Calculated properties

DFT-PBEsol gives Fe-site Pb (6-fold site) in rhombohedral Fe2BiTiO6 [R3, rhombohedral] (1 in 8) (remark: not the ground state) a lattice parameter along the a axis of 5.365 Å, a cell parameter along the c axis of 14.68 Å, an average of the 6 shortest interatomic distances from the doping site of 2.554 Å and a relative change in volume per atom of 6.338 %.
r2SCAN+rVV10 predicts that a nanosheet of rhombohedral PS$_{3}$Sn [R$\bar{3}$, no. 148] (2 layers thick) has an electron affinity (EA) of 4.08 eV.
DFT-PBE predicts that the (11$\bar{2}$0) face of trigonal Cd$_{2}$HgS$_{2}$Se [P3m1, no. 156] (4.3 Å slab) has an E$_{surf}$ of 0.20 J/m^2.
Experiment gives LaOF (R-3m) a volume of 15.96 Å³/atom (diffraction). SevenNet-0 (machine-learned potential) gives rhombohedral lanthanum oxide fluoride a volume per atom of 16.2 Å³ per atom.
PET-OMat-S (machine-learned potential) predicts that Si substituting for C (site 1 of 2) in graphite (C) [P63/mmc] (1 in 36) (remark: doubtful: it includes the strain energy of another functional's geometry) has a substitution energy of 4.56 eV.
GFN1-xTB (tight binding) gives trigonal ordered Sn$_{0.5}$Si$_{4.5}$C [P3, no. 143] a B$_{0}$ of 114 GPa.
hybrid DFT (HSE06) predicts that a nanosheet of monoclinic BiSb$_{3}$Te$_{6}$ [Pm, no. 6] (1-layer-thick film) has an ionisation energy of 5.26 eV.
DFT-PBEsol predicts that a neutral Si vacancy (V$_\text{Si}$) (site 2 of 4) in trigonal ordered Sn$_{0.2}$Si$_{0.8}$C [P3m1, no. 156] (40 atoms/cell) has a mean radial shift ⟨Δr⟩ of the defect's first neighbours (negative if inward) of 0.258 Å and a greatest distance moved by any host atom of 0.308 Å.